We ran r2SCAN+rVV10 on tetragonal AgInGeSe4 (No. 82) and found that its volume per atom is 25.9 Å³ per atom.

When monoclinic ZnSnAsP (No. 9) is calculated with r2SCAN, the volume per atom is 23.9 Å³ per atom.

We ran r2SCAN on rhombohedral KZn4P3 (No. 166) and found that its volume per atom is 19.9 Å³ per atom. Measurements on it find a volume of 20.19 Å³/atom (200 K, diffraction).

When monoclinic Ca2ScMoO6 (No. 14) is calculated with r2SCAN+U, the volume per atom is 12.1 Å³ per atom.

When tetragonal Dy3Ga2 (No. 140) is calculated with r2SCAN, the volume per atom is 24.8 Å³ per atom.

When alpha-potassium lutetium tungstate is calculated with r2SCAN, the volume per atom is 12.8 Å³ per atom. Measurements on it find a volume of 12.85 Å³/atom (293 K, diffraction).

We ran r2SCAN+U on Ba2NiUO6 (Fm-3m) and found that its volume per atom is 14.6 Å³ per atom.

We ran r2SCAN on Ti3Si (P42/n) and found that its volume per atom is 16.4 Å³ per atom.

We ran r2SCAN on tetragonal Na2PtH4 (No. 139) and found that its volume per atom is 12.8 Å³ per atom. When Na2PtH4 (I4/mmm) is measured, the volume is 13.49 Å³/atom (diffraction).

We ran r2SCAN on monoclinic SrSi(AsO4)2 (No. 12) and found that its volume per atom is 12.5 Å³ per atom.

We ran r2SCAN on monoclinic Ag2PdF5 (No. 15) and found that its volume per atom is 14.3 Å³ per atom.

When LaDy3S6 (P21/m) is calculated with r2SCAN, the volume per atom is 24.0 Å³ per atom.

We ran r2SCAN on Ba2O(SO4) (C2/m) and found that its volume per atom is 17.7 Å³ per atom.

We ran r2SCAN on tetragonal actinium oxybromide (No. 129) and found that its volume per atom is 23.5 Å³ per atom. As measured, it has a volume of 22.62 Å³/atom (diffraction).

We ran r2SCAN+rVV10 on tetragonal barium hexafluorophosphate (No. 115) and found that its volume per atom is 14.7 Å³ per atom.

When rhombohedral CsRb4K3I8 (No. 166) is calculated with r2SCAN+rVV10, the volume per atom is 47.6 Å³ per atom.

We ran r2SCAN on rhombohedral Na3Sn2ClF6 (No. 167) and found that its volume per atom is 16.9 Å³ per atom.

When ScAlO3 (P21/m) is calculated with r2SCAN, the volume per atom is 11.8 Å³ per atom. Experiment gives ScAlO3 (Pnma) a volume of 9.30 Å³/atom (diffraction).

We ran r2SCAN on ZrCuSiAs-type LaZnAsO (No. 129) and found that its volume per atom is 19.0 Å³ per atom.

We ran r2SCAN on orthorhombic BaTeF6 (No. 43) and found that its volume per atom is 16.1 Å³ per atom. Experiment gives BaTeF6 (Fdd2) a volume of 16.11 Å³/atom (diffraction).

When monoclinic InGaTiF6 (No. 5) is calculated with r2SCAN+U+rVV10, the volume per atom is 17.4 Å³ per atom.

When tetragonal LaIrAs (No. 109) is calculated with r2SCAN, the volume per atom is 22.2 Å³ per atom.

We ran r2SCAN on BaNb7O9 (P4/mmm) and found that its volume per atom is 12.9 Å³ per atom. Experimentally, it has a volume of 12.86 Å³/atom (diffraction).

We ran r2SCAN on AgAuP3 (C2/m) and found that its volume per atom is 19.5 Å³ per atom.